Calculated properties

| Compound | Symmetry | Case | Functional | Result | experiment |
|---|---|---|---|---|---|
| V3FeB2 | Pmm2, #25 | - | r²SCAN | formation energy -0.60 eV/atom | - |
| La3CoSb4Te2 | P2_1/m, #11 | - | r²SCAN | density 7.00 g/cm³; energy above competing phases 35 meV/atom; cohesive energy 4.31 eV/atom; states at Fermi level 0.25 per eV per atom | - |
| KLuHgF6 | P-6, #174 | - | HSE | calculated band gap 5.26 eV | - |
| Co21Os2B6 | Fm-3m, #225 | - | r²SCAN | volume 9.7 Å³/atom | - |
| Pd2PtCu | Cmmm, #65 | - | r²SCAN | formation energy -0.11 eV/atom | - |
| KMn2O4 | P2_1/m, #11 | - | r2SCAN+U | density 3.75 g/cm³; energy above competing phases 8 meV/atom | - |
| cesium hexafluorobismuthate (CsBiF6) | F-43m, #216 | - | r²SCAN | calculated band gap 4.28 eV | - |
| KBe2F5 | P31m | - | r2SCAN+rVV10 | shear modulus 20 GPa; Young's modulus 49 GPa | - |
| KN3 | R-3m | - | r2SCAN+rVV10 | formation energy -0.20 eV/atom | KN3 (I4/mcm): formation enthalpy -0.33 kcal/mol |
| K2PtSe2 | Immm, #71 | - | HSE | calculated least direct gap 2.62 eV | - |
| BaPt3Zn3Si2 | Cmcm, #63 | - | GGA-PBEsol | volume 18.1 Å³/atom | - |
| Cs2Au2SnS4 | Fddd, #70 | - | HSEsol | net magnetic moment 0.00 μB/atom | - |
| Rh2UO6 | P4_2/mnm, #136 | - | r²SCAN | formation energy -1.99 eV/atom | - |
| LiYScIr | F-43m | temperature: 1600 | PET-MAD | mean linear thermal expansion from 300 K to 1600 K in dynamics under a universal potential 15.5 10⁻⁶/K; largest less least expansion among the cell's axes, from 300 K to 1600 K, in dynamics under a universal potential 0.0 10⁻⁶/K | - |
| palladium tetrafluoride (PdF4) | I4/mmm, #139 | - | r²SCAN | volume 12.6 Å³/atom | PdF4 (Fdd2): volume 12.57 Å³/atom (diffraction) |
| InAlSb2 | P-4m2, #115 | - | HSE | calculated least direct gap 1.17 eV | - |